{"compound": "silver chromium disulfide (AgCrS2)", "space_group": "C2/m", "system": "under biaxial strain of -1.2% in the (001) plane", "method": "PBEsol", "lattice parameter along the a axis [Å]": 14.59, "length of lattice vector b [Å]": 3.393, "unit-cell parameter c [Å]": 5.790, "theoretical density [g/cm^3]": 5.221, "average nearest-neighbour interatomic distance [Å]": 2.330, "distance from sulfur to the closest atom in its first coordination shell [Å]": 2.327}
{"compound": "Mo2CoS4", "space_group": "C2/m", "system": "under biaxial strain of -1.5% in the (010) plane", "method": "PBE", "lattice parameter along the a axis [Å]": 12.20, "length of lattice vector b [Å]": 3.233, "unit-cell parameter c [Å]": 5.832, "theoretical density [g/cm^3]": 6.025, "average nearest-neighbour interatomic distance [Å]": 2.315, "distance from molybdenum to the closest atom in its first coordination shell [Å]": 2.363, "expt.": "Mo2CoS4 (C2/m): a = 13.091, b = 3.277, c = 5.897 Å (diffraction, on the paper's own axes)"}
{"compound": "Ge2STe", "space_group": "Pm", "method": "PBE", "lattice parameter along the a axis [Å]": 4.383, "length of lattice vector b [Å]": 4.003, "unit-cell parameter c [Å]": 6.082, "theoretical density [g/cm^3]": 4.769, "average nearest-neighbour interatomic distance [Å]": 2.558, "lattice parameter β (conventional cell) [°]": 95.69}
{"compound": "RuIrO4", "space_group": "P21/c", "method": "r²SCAN", "lattice parameter along the a axis [Å]": 4.873, "length of lattice vector b [Å]": 4.873, "unit-cell parameter c [Å]": 4.871, "theoretical density [g/cm^3]": 10.26, "average nearest-neighbour interatomic distance [Å]": 1.983, "lattice parameter β (conventional cell) [°]": 90.04}
{"compound": "Li4Br3Cl", "space_group": "Pm-3m", "method": "PBE", "lattice parameter along the a axis [Å]": 5.431, "theoretical density [g/cm^3]": 3.140, "average nearest-neighbour interatomic distance [Å]": 2.715, "distance from lithium to the closest atom in its first coordination shell [Å]": 2.715, "longest Li bond length in the first coordination shell [Å]": 2.715}
{"compound": "CdHgTe2", "space_group": "Cm", "system": "Cm order with 39% unlike pairs", "method": "r²SCAN", "lattice parameter along the a axis [Å]": 15.40, "length of lattice vector b [Å]": 4.647, "unit-cell parameter c [Å]": 13.12, "theoretical density [g/cm^3]": 6.669, "average nearest-neighbour interatomic distance [Å]": 2.840, "lattice parameter β (conventional cell) [°]": 115.2}
{"compound": "TiPtSi2", "space_group": "Pm", "system": "under uniaxial strain of +2% in the [100] direction", "method": "PBEsol", "lattice parameter along the a axis [Å]": 5.704, "length of lattice vector b [Å]": 3.306, "unit-cell parameter c [Å]": 12.89, "theoretical density [g/cm^3]": 8.173, "average nearest-neighbour interatomic distance [Å]": 2.495, "distance from titanium to the closest atom in its first coordination shell [Å]": 2.526}
{"compound": "TiGeSi", "space_group": "P2", "system": "8 GPa", "method": "r²SCAN", "lattice parameter along the a axis [Å]": 4.808, "length of lattice vector b [Å]": 8.246, "unit-cell parameter c [Å]": 4.901, "theoretical density [g/cm^3]": 5.825, "average nearest-neighbour interatomic distance [Å]": 2.540}
{"compound": "WMo3", "space_group": "P2/m", "method": "r²SCAN", "lattice parameter along the a axis [Å]": 2.735, "length of lattice vector b [Å]": 4.474, "unit-cell parameter c [Å]": 5.234, "theoretical density [g/cm^3]": 12.42, "average nearest-neighbour interatomic distance [Å]": 2.731, "lattice parameter β (conventional cell) [°]": 100.0}
{"compound": "HfZr2CN2", "space_group": "C2/m", "system": "under biaxial strain of -0.5% in the (001) plane", "method": "PBEsol", "lattice parameter along the a axis [Å]": 16.71, "length of lattice vector b [Å]": 3.220, "unit-cell parameter c [Å]": 5.622, "theoretical density [g/cm^3]": 9.332, "average nearest-neighbour interatomic distance [Å]": 2.261, "distance from hafnium to the closest atom in its first coordination shell [Å]": 2.243}
{"compound": "Eu3Pd12Ag8P6", "space_group": "Fm-3m", "method": "PBE+U", "lattice parameter along the a axis [Å]": 12.72}
{"compound": "RbScHf2O6", "space_group": "Amm2", "method": "r²SCAN", "lattice parameter along the a axis [Å]": 8.144, "length of lattice vector b [Å]": 5.696, "unit-cell parameter c [Å]": 5.953, "theoretical density [g/cm^3]": 7.016, "average nearest-neighbour interatomic distance [Å]": 2.093, "distance from hafnium to the closest atom in its first coordination shell [Å]": 2.017}